DFT results

1. La₂GeSiO₇ (Cm): revPBE (remark: doubtful: it includes the strain energy of another functional's geometry) formation energy per atom -2.75 eV atom⁻¹
2. SrGa₂ (P6/mmm): DFT (r2SCAN) formation energy per atom -0.61 eV atom⁻¹
3. Sc₄Al₃N₇ (R-3m), R-3m order with 14% unlike pairs: MACE-MPA-0 (machine-learned potential) formation energy per atom -1.58 eV atom⁻¹
4. ZnTe (F-43m): SevenNet-l3i5 (machine-learned potential) formation energy per atom -0.49 eV atom⁻¹; vs experiment: formation enthalpy -119 kJ/mol (at 298 K)
5. YGaAlN₃ (P3m1): DFT-PBE formation energy per atom -0.79 eV atom⁻¹
6. CoNi₃Al₄ (R3): AM05 (remark: doubtful: it includes the strain energy of another functional's geometry) formation energy per atom -0.58 eV atom⁻¹
7. LuYTa2O8 (P2): DFT-PBE formation energy per atom -3.39 eV atom⁻¹
8. KBiTi2O6 (Amm2): DFT-PBEsol (remark: doubtful: it includes the strain energy of another functional's geometry) formation energy per atom -2.50 eV atom⁻¹
9. Sr2HfZrO6 (Pmna): optB86b-vdW (remark: doubtful: it includes the strain energy of another functional's geometry) formation energy per atom -3.61 eV atom⁻¹
10. MnSe₂ (Pa-3): DFT (LDA) formation energy per atom -0.37 eV atom⁻¹
11. Pb₃ZrTi₂O₉ (Cmmm): DFT-PBEsol formation energy per atom -2.41 eV atom⁻¹
12. H2O (P42nm): SevenNet-l3i5+D3(BJ) (machine-learned potential) formation energy per atom -1.03 eV atom⁻¹; vs experiment: H2O (ice I (hexagonal), P63/mmc): formation enthalpy -292.72 kJ/mol (273 K)
13. cubic Si₃N₄: SevenNet-0 (machine-learned potential) formation energy per atom -0.98 eV atom⁻¹; vs experiment: formation enthalpy -776 kJ/mol (powder, oxide melt drop solution calorimetry)
14. Li₄CuF₅ (I4/mmm): DFT (r2SCAN) (remark: doubtful: it includes the strain energy of another functional's geometry) formation energy per atom -2.73 eV atom⁻¹
15. PdVGeSi (Pm): DFT (r2SCAN) formation energy per atom -0.30 eV atom⁻¹
16. ordered Ga₀.₅Al₀.₅As (Cc): DFT-PBE (remark: doubtful: it includes the strain energy of another functional's geometry) formation energy per atom -0.40 eV atom⁻¹